DFT results

ordered In$_{0.5}$Al$_{0.5}$N [P3m1]; DFT (PBEsol); density 5.459 g/cm³; mean distance to the nearest neighbour 1.972 Å; lattice constant a 3.315 Å; lattice constant c 10.85 Å; mean distance from the In site to its 4 nearest neighbours 2.111 Å
fluorite-type SrCl2 [Fm-3m]; DFT (PBE); volume 29.1 Å³/atom; vs experimental value: volume = 28.30 Å³/atom (diffraction)
ZrMoSi4 [P2], +1.6% biaxial strain in the (010) plane; DFT (PBEsol); density of states within about 0.4 eV of the Fermi level 0.289 states/eV per atom; energy relative to the unstrained cell 8.413 meV/atom; mean in-plane stress, positive in tension 5.670 GPa
ordered Sn$_{1.5}$Ge$_{1.5}$N$_{4}$ [Pm], -2.25% biaxial strain in the (001) plane, other dimensions held; DFT (PBEsol); mean electron effective mass 0.18 m_e